{"compound": "CdSc₂HfO₆ (cadmium scandium hafnium oxide)", "space_group": "P6̄m2, #187", "method": "vdW-DF3-opt1", "V/N [Å³ per atom]": 13}
{"compound": "Nb₄Mo₃Co₂ intermetallic", "space_group": "P3̄m1, #164", "method": "HSE06", "average DOS within approximately ±0.2 eV of the Fermi level [states/eV per atom]": 0.626, "spin polarization near E_F [%]": 36.12, "largest local spin magnetic moment μ_spin [Bohr magnetons]": 1.971}
{"compound": "TaSi3C4", "space_group": "Amm2", "system": "at 6 GPa", "method": "HSE06", "average DOS within approximately ±0.2 eV of the Fermi level [states/eV per atom]": 0.182}
{"compound": "BaCoSn3", "space_group": "I4mm", "method": "SevenNet-l3i5 (machine-learned potential)", "C44 [GPa]": 13.53, "isotropic Poisson ratio (VRH)": 0.369, "polycrystalline longitudinal sound velocity [km/s]": 3.398, "transverse acoustic velocity v_T in polycrystalline form [km/s]": 1.547, "Debye temperature from elastic wave velocities [K]": 174.9}
{"compound": "YCu₂AlCd intermetallic", "space_group": "I4mm, #107", "system": "at 5 GPa", "method": "PBEsol", "V/N [Å³ per atom]": 17}
{"compound": "fcc Ar", "space_group": "Fm-3m", "method": "DD-r²SCANH", "calculated E_g [eV]": 14.3, "experimental value": "band gap 14.15 eV"}
{"compound": "Pt₄CuZn₃ intermetallic", "space_group": "I4/mmm, #139", "system": "+3% biaxial strain in the (110) plane, other dimensions held", "method": "r²SCAN", "calculated E_g [eV]": 0.0}
{"compound": "CdHgZn₆Te₈ (cadmium mercury zinc telluride)", "space_group": "Cm, #8", "system": "+3% uniaxial strain along [010]", "method": "r²SCAN", "CBM effective mass [m_0]": 0.10}
{"compound": "H4MnO2Cl2", "space_group": "C2/m", "method": "mBJ", "remark": "not the ground state", "largest local spin magnetic moment μ_spin [Bohr magnetons]": 4.533}
{"compound": "V₂WRe₂ intermetallic", "space_group": "R3̄m, #166", "method": "r²SCAN", "ρ_calc [g/cm^3]": 15.32, "average nearest-neighbor distance ⟨d_NN⟩ [Å]": 2.627, "cell parameter a [Å]": 4.317, "length of lattice vector c [Å]": 13.26, "avg. NN distance at the Re site (8 neighbors) [Å]": 2.649}
{"compound": "Co₃Ni₃Cu intermetallic", "space_group": "Cm, #8", "method": "HSE06", "average DOS within approximately ±0.2 eV of the Fermi level [states/eV per atom]": 0.211, "spin polarization near E_F [%]": -0.10, "largest local spin magnetic moment μ_spin [Bohr magnetons]": 2.153}
{"compound": "Mn2NiIn3", "space_group": "P4/mmm", "system": "+1% biaxial strain in the (110) plane", "method": "PBEsol+DMFT", "largest long-lived d-shell local moment in the paramagnetic state [Bohr magnetons]": 3.258, "maximum instantaneous local moment of a d shell [Bohr magnetons]": 3.455}
{"compound": "Ge2 Se3 Sn4 Te3", "space_group": "P2/m, #10", "system": "at 4 GPa", "method": "PET-OMat-S (machine-learned potential)", "V/N [Å³ per atom]": 26}
{"compound": "Fe₅Co₄Pt intermetallic", "space_group": "P4/mmm, #123", "system": "+2.4% uniaxial strain along [001]", "method": "PBEsol", "net magnetic moment μ [μ_B/atom]": 2.1}
{"compound": "Mg₄Pt₃Hg intermetallic", "space_group": "P4/mmm, #123", "method": "PET-OMat-S (machine-learned potential)", "C44 [GPa]": 61.98, "isotropic Poisson ratio (VRH)": 0.360, "polycrystalline longitudinal sound velocity [km/s]": 3.607, "transverse acoustic velocity v_T in polycrystalline form [km/s]": 1.686, "Debye temperature from elastic wave velocities [K]": 219.9}
{"compound": "La₂PdAs₂ (lanthanum palladium arsenide)", "space_group": "P6₃/mmc, #194", "system": "at 0.5 GPa", "method": "r²SCAN", "reflectance R at λ = 589 nm [%]": 36.41, "refractive index at a wavelength of 589 nm": 3.115, "imaginary part of the refractive index at 589 nm": 1.632, "refractive index at a wavelength of 193 nm": 1.825, "imaginary part of the refractive index at 193 nm": 2.150}
{"compound": "Sr₄CaTe₅ (strontium calcium telluride)", "space_group": "R3̄m, #166", "method": "TM", "CBM effective mass [m_0]": 0.36}
{"compound": "Zr₃Pd₄Sb₄ (zirconium palladium antimonide)", "space_group": "I4̄2m, #121", "method": "HLE16", "CBM effective mass [m_0]": 0.44}
{"compound": "NbMo2Se2Te4", "space_group": "P3m1", "method": "BEEF-vdW", "average DOS within approximately ±0.2 eV of the Fermi level [states/eV per atom]": 0.562}
{"compound": "BaSrSc₄O₈ (barium strontium scandium oxide)", "space_group": "P3̄1m, #162", "method": "HSE06", "V/N [Å³ per atom]": 17}
{"compound": "Yb₂AgAuIn₄ intermetallic", "space_group": "Amm2, #38", "system": "+1.5% uniaxial strain along [010]", "method": "r²SCAN", "V/N [Å³ per atom]": 23}
{"compound": "Ga6 S1 Se3 Te2", "space_group": "P3m1, #156", "method": "LDA", "calculated smallest direct gap [eV]": 0.326}
{"compound": "Ti₂CoCu intermetallic", "space_group": "P4/mmm, #123", "system": "on the lattice of Ti2CoAu", "method": "r²SCAN+rVV10", "remark": "doubtful", "net magnetic moment μ [μ_B/atom]": 0.0}
{"compound": "Ni9AuSn2", "space_group": "P4/mmm", "method": "LDA", "remark": "doubtful: the smearing may have much effect on the result", "spin polarization near E_F [%]": -7.55, "largest local spin magnetic moment μ_spin [Bohr magnetons]": 0.144}
{"compound": "L12 NbCo3", "space_group": "Pm-3m", "system": "+1.6% uniaxial strain along [001]", "method": "N12", "V/N [Å³ per atom]": 12}
{"compound": "C8H7ClO2Ru", "space_group": "P-1", "system": "at 4 GPa", "method": "r²SCAN+D3(BJ)", "remark": "doubtful", "CBM effective mass [m_0]": 2.87}
{"compound": "C₂H₄N₂Se₂", "space_group": "P2₁/c, #14", "method": "r²SCAN", "calculated smallest direct gap [eV]": 2.021}
{"compound": "In2Te5", "space_group": "C2/m", "method": "HSE06", "average DOS within approximately ±0.2 eV of the Fermi level [states/eV per atom]": 0.345}
{"compound": "CdAl₂HfO₆ (cadmium aluminum hafnium oxide)", "space_group": "P6̄m2, #187", "system": "on the lattice of CdGa2HfO6", "method": "r²SCAN", "average nearest-neighbor distance ⟨d_NN⟩ [Å]": 2.008, "avg. NN distance at the Al site (6 neighbors) [Å]": 2.160}
{"compound": "C5 Nb6 P1", "space_group": "P3̄1m, #162", "method": "MS2", "average DOS within approximately ±0.4 eV of the Fermi level [states/eV per atom]": 0.465}
{"compound": "K₄SnPb₃Br₁₂ (potassium tin lead bromide)", "space_group": "I4/m, #87", "method": "TM", "remark": "doubtful: it includes the strain energy of another functional's geometry", "E_f [eV per atom]": -1.4}
{"compound": "Mn3Pt", "space_group": "P-4m2", "system": "+1.5% biaxial strain in the (100) plane", "method": "MACE-MPA-0 (machine-learned potential)", "remark": "doubtful", "V/N [Å³ per atom]": 14, "experimental value": "unstrained Mn3Pt (Pm-3m): volume 14.08 Å³/atom (diffraction)"}